## FeRuPt₄ (#65)
AM05 results
calculated band gap: 0.0 eV

## TaIrGe (#216)
DD-PBE0 results
calculated band gap: 1.2 eV
experiment: band gap 1.64 eV (cubic half-Heusler (LiAlSi-type), ceramic, 300 K, UV-vis diffuse reflectance)

## A15 Cr3Pt (Pm-3n)
r2SCAN-L results
calculated band gap: 0.0 eV

## CdPbSeTe (#156)
r2SCAN results
calculated band gap: 0.0 eV

## AlLaSn (#129)
HSE06 results
calculated band gap: 0.0 eV

## GeSi₆C (#160), at 5 GPa
PBEsol results
calculated band gap: 0.0 eV

## BePbSn₂Te₄ (#10)
mBEEF results
calculated band gap: 0.0 eV

## Ti₂AlN (#194), +0.5% biaxial strain in the (0001) plane
HSE06 results
calculated band gap: 0.0 eV
experiment: unstrained Ti2AlN (MAX phase, P63/mmc): band gap 0 eV (a metal, no gap)